Simulation summary

crystal  space group  case  method  remark  result  experiment
Ti6Al2P  P-62m  neutral Ti vacancy (13-fold site), 54-atom cell, from the pure elements  DFT (r2SCAN)  -  formation energy 3.0 eV  -
Sc2MnS4  I41/amd, no. 141  point defect Y_Sc, 1 in 8  hybrid DFT (HSE06)  not the ground state  theoretical widest gap near the Fermi level 1.715 eV; theoretical gap between filled and empty levels 1.715 eV; net spin moment of the cell 20 μB; largest spin moment on one atom 4.388 μB  -
α-TeO2  P41212, no. 92  (101) facet, 8.1 Å film  hybrid DFT (HSE06)  -  ionization energy 6.8 eV  -
Si4C  C2/m  neutral Si vacancy (site 2 of 4), 30-atom cell  DFT (r2SCAN)  -  mean outward shift of the defect site's first shell of neighbours 0.367 Å; largest shift of a host atom 0.652 Å  -
MoRu2Si  P4/mmm, no. 123  (110) facet, 6.0 Å film  hybrid DFT (HSE06)  -  work function 4.7 eV  -
NiCuSb2  P-3m1, no. 164  (10-10) facet, 3.5 Å film  DFT (LDA)  -  work function 4.9 eV  -
HfZrCoSi2  I-4m2, no. 119  -  hybrid DFT (HSE06)  -  density of states within about 0.2 eV of the Fermi level 0.433 states/eV per atom; spin polarisation near the Fermi level 39.72 %; largest spin moment on one atom 1.822 μB  -
CaCu2O4  Pmna, no. 53  -  SevenNet-0+D3(BJ) (machine-learned potential)  -  formation energy -1.3 eV per atom  -
LaPt2Zn2  I4/mmm, no. 139  (100) facet, 4.0 Å film  HISS  -  work function 3.7 eV  -
Hf4N5  I4/m, no. 87  point defect C_N (4-fold site), 1 in 20  r²SCAN+SOC  doubtful: it includes the strain energy of another functional's geometry  substitution energy 2.6 eV  -
Hf2TiS2Se4  C2/m, no. 12  atomically thin sheet, 1 layer  HSE06+D3  -  ionization energy 6.1 eV  -
CdAl2SnO6  R3, no. 146  point defect V_Sn⁰, 40-atom cell, from the pure elements  DFT (r2SCAN)  -  formation energy 10.4 eV  -
MnIrCl6  C2, no. 5  -  r²SCAN+rVV10  -  lattice constant a 6.079 Å; lattice constant b 10.37 Å; lattice constant c 6.046 Å; density 4.262 g/cm³; mean distance to the nearest neighbour 2.346 Å; β of the conventional cell 109.8 °  -
Mg3Pt7  C2/m, no. 12  -  DFT (r2SCAN)  -  shortest distance between two atoms 2.705 Å  -
MgCdHgTe3  P-4m2  neutral Cd vacancy, 24-atom cell  DFT (r2SCAN)  doubtful  net spin moment of the cell 0.296 μB; largest spin moment on one atom 0.064 μB  -
PdAl  -  (110)-oriented film, about 10 Å thick, with Ga for the outermost Al  hybrid DFT (HSE06)  -  theoretical band gap 0.0 eV  -
Li3NbO4  Pmn21  neutral Li-on-Nb antisite, 32-atom cell, from the pure elements  DFT (r2SCAN)  -  formation energy 13.0 eV  -
Au9Ag2Sn  P4/mmm, no. 123  point defect Ag_Au⁰ (site 3 of 4), 24-atom cell, from the pure elements  hybrid DFT (HSE06)  doubtful: it includes the strain energy of another functional's geometry  formation energy -0.1 eV  -
In2TeS  Ima2, no. 46  -  rSCAN  -  formation energy -0.4 eV per atom  -
CaTlBr3  -  point defect In_Ca in a sheet, 1 in 6  hybrid DFT (HSE06)  -  ionization energy 5.0 eV  -
ScFeGe  I4/mmm, no. 139  -  DFT (PBEsol)  -  density of states within about 0.4 eV of the Fermi level 0.609 states/eV per atom; spin polarisation near the Fermi level -16.61 %; largest spin moment on one atom 0.366 μB  ScFeGe (P-62m): ordered moment 0.53 μB (for Fe, at 4 K, by neutron diffraction, on a single crystal)
Sc4Ag2ZnAl  R-3m, no. 166  -  r²SCAN+SOC  -  density of states within about 0.4 eV of the Fermi level 0.791 states/eV per atom  -
MnAlF5  Cmcm, no. 63  point defect Si_Al, 1 in 6  DFT (PBEsol)  -  substitution energy 3.9 eV  -
WC-type RuB  -  (11-20) facet, 9.9 Å film  WC  -  work function 4.5 eV  -
In4Ga3P7  Cm, no. 8  -  DFT (r2SCAN)  -  theoretical widest gap near the Fermi level 1.043 eV; theoretical gap between filled and empty levels 1.043 eV  -
Sr3MgCd3La  I4/mmm, no. 139  -  OFR2  -  density of states within about 0.4 eV of the Fermi level 0.840 states/eV per atom  -
TiVWMn  F-43m, no. 216  -  BLYP  doubtful: it includes the strain energy of another functional's geometry  formation energy -0.1 eV per atom  -
CsCrTe2  C2/m, no. 12  -  rMS-RPBEl  -  magnetic moment 0.8 μB per atom  -
ScW  P4/nmm, no. 129  (100) facet, 11.2 Å film  MACE-MPA-0 (machine-learned potential)  -  surface energy 1.9 J/m²  -
Cr4ZnC2P  P-6m2  (11-20) surface, 7.2 Å film  MACE-MPA-0 (machine-learned potential)  -  surface energy 2.1 J/m²  -
Ra2GeO4  I4/mmm, no. 139  (001) facet, 20.0 Å film  r²SCAN+D3(BJ)  -  electron affinity 0.6 eV  -
Mg3Zn4S7  Cm  neutral F interstitial, 42-atom cell, from the pure elements  hybrid DFT (HSE06)  doubtful: it includes the strain energy of another functional's geometry  formation energy -1.4 eV  -